Within HSE12s, AgIn2AsTe2 (I-4m2) (remark: without LO-TO splitting) is found to have a highest zone-center phonon of 211 cm⁻¹. α-tin(II) sulfide (Pnma) (-2% [001] uniaxial strain) was studied in DFT-r2SCAN, where its volume equals 25.4 Å³ per atom. As measured, unstrained SnS (Pnma) has a volume of 24.19 Å³/atom (diffraction). Ti4N2AsSb (P-6m2) was studied in SevenNet-l3i5 (machine-learned potential) (remark: doubtful: it relaxed to a cell whose proportions differ from the given one's by over 8%), where its elastic constant C44 equals 36.44 GPa, its Poisson's ratio (Hill average) equals 0.345, its longitudinal speed of sound in a polycrystal equals 5.614 km/s, its transverse speed of sound in a polycrystal equals 2.731 km/s and its elastic Debye temperature equals 380.0 K. Within DFT-PBEsol, Cs2NaLiZn2Se4 (C222) is found to have a hole mass (harmonic mean over directions) of 0.564 m_e, a shear modulus (Hill average) of 16.06 GPa, a Young's modulus (Hill average) of 40.00 GPa, a Poisson's ratio (Hill average) of 0.245 and a longitudinal speed of sound in a polycrystal of 3.180 km/s. Cs2Li4Br5Cl (I-42m) (at p = 1 GPa) was studied in DFT-HSE06 (remark: without LO-TO splitting), where its highest zone-center phonon equals 390 cm⁻¹. Within SOGGA, AuGeAs (P3m1) is found to have a formation energy of 0.05 eV per atom. Within rVV10, AlBrI2 (Cm) (remark: without LO-TO splitting) is found to have a highest zone-center phonon of 409 cm⁻¹. Na3LuCl6 (R3) was studied in DFT-PBEsol, where its bulk modulus equals 23 GPa. Na2CdSiS2Se2 (Fmm2) was studied in DFT-HSE06, where its calculated band gap equals 2.20 eV. Within DFT-PBEsol, Ba2IrZnO6 (Fm-3m) (at 12 GPa) (remark: not the ground state) is found to have a volume of 12.1 Å³ per atom. YRbO2 (R-3m) was studied in DFT-HSE06, where its calculated smallest direct gap equals 2.316 eV and its median energy of the optical transitions equals 10.99 eV. Mn3Pb (P6_3/mmc) was studied in DFT-HSE06, where its magnetic moment equals 3.24 μB per atom.